Calculated properties

| Formula | Space group | Case | Method | Average volume per atom [Å³/atom] | experiment |
|---|---|---|---|---|---|
| hexagonal MoS4Ta | P-6m2 | - | rev-vdW-DF2 | 19 | - |
| GeSi5 | P-3m1 | - | GFN1-xTB (tight binding) | 22 | - |
| pyrochlore indium digermanate | - | - | PET-OMat-S (machine-learned potential) | 11 | In2Ge2O7 (C2/m): volume = 12.73 Å³/atom (300 K, diffraction) |
| SnSiGe8C2 | Cm | -1.6% biaxial strain in the (010) plane | GGA-PBEsol | 19 | - |
| trigonal AuBiPdSn | P3m1 | - | MACE-MPA-0 (machine-learned potential) | 23 | - |
| trigonal ordered Cd0.5Zn0.5S | P3m1 | - | DFT-LDA | 22 | - |
| monoclinic ordered In0.25Sc0.25Al0.5N | Cm | - | vdW-DF2 | 14 | - |
| cubic tungstic oxide (WO3) | Pm-3m | -1% (110) biaxial strain | DFT-LDA | 13 | unstrained WO3 (P21/c): volume = 13.24 Å³/atom (diffraction) |
| trigonal ordered In0.25Ga0.75Te | P3m1 | - | PBE+D3(BJ) | 31 | - |
| orthorhombic bismuth orthovanadate (BiVO4) | Cmmm | - | r²SCAN | 13 | BiVO4 (Pbcn): volume = 13.51 Å³/atom (diffraction) |
| SnSSe | C2/m | - | DFT-LDA | 23 | - |
| CdI2-type hafnium(IV) selenide | - | - | rVV10 | 26 | - |
| L12 FePd3 | Pm-3m | - | PW91 | 15 | - |
| β′-AgZn | - | - | DFT-LDA | 15 | volume = 15.72 Å³/atom (diffraction) |
| cubic PbZrO3 | Pm-3m | - | SevenNet-l3i5 (machine-learned potential) | 15 | PbZrO3 (Pbam): volume = 14.27 Å³/atom (100 K, diffraction) |
| tetragonal Ga2InSb3 | I-4m2 | - | DFT-LDA | 30 | - |
| FeOCl-type zirconium nitride iodide | - | - | PBE+D3(BJ) | 24 | - |
| CdGa2S4 | Fd-3m | -2.4% uniaxial strain along [001] | MACE-MPA-0+D3(BJ) (machine-learned potential) | 20 | unstrained CdGa2S4 (I-4): volume = 22.37 Å³/atom (diffraction) |
| orthorhombic ordered In0.5Al0.5As0.5Sb0.5 | Pmm2 | +1% (001) biaxial strain | PET-MAD-S 1.6 (machine-learned potential) | 29 | - |
| tetragonal Al2PbSe6Zr | I-42m | - | SevenNet-0 (machine-learned potential) | 23 | - |
| trigonal Al2GaN3 | P3m1 | - | r²SCAN | 11 | - |
| AlB3N4 | Imm2 | at 4.5 GPa | r2SCAN+D4 | 9 | - |
| LaYO3 | C2/m | -1% biaxial strain in the (001) plane | SevenNet-0 (machine-learned potential) | 15 | - |
| MgZn2O3 | P63mc | - | GGA-PBEsol | 12 | - |
| hexagonal silicon(IV) oxide (SiO2) | P6_222 | +1.5% strain applied along the [1-100] axis | non-SCC DFTB (tight binding) | 13 | unstrained SiO2 (P6222): volume = 13.23 Å³/atom (diffraction) |
| 8H-zinc(II) sulfide | P6_3mc | - | PET-OMAD-S (machine-learned potential) | 19 | volume = 19.71 Å³/atom (8-layer polytype, diffraction) |
| rock-salt beryllium monoxide | - | - | PBEsol+D3(BJ) | 6 | BeO (P63mc): volume = 6.90 Å³/atom (diffraction) |
| tetragonal CN2Ti4 | I4/mmm | - | PET-MAD-S 1.6 (machine-learned potential) | 11 | - |
| monoclinic C2Nb2Sr | P2/m | +1% (010) biaxial strain | SevenNet-l3i5 (machine-learned potential) | 18 | - |
| hexagonal AgCs3O | P6_3/mmc | -1% (10-10) biaxial strain | MACE-MPA-0+D3(BJ) (machine-learned potential) | 37 | - |
| rhombohedral As2IrMg | R3m | at 4.5 gigapascals | GGA-PBE | 23 | - |
| WTiSi2 | P-6m2 | - | DFT-LDA | 14 | - |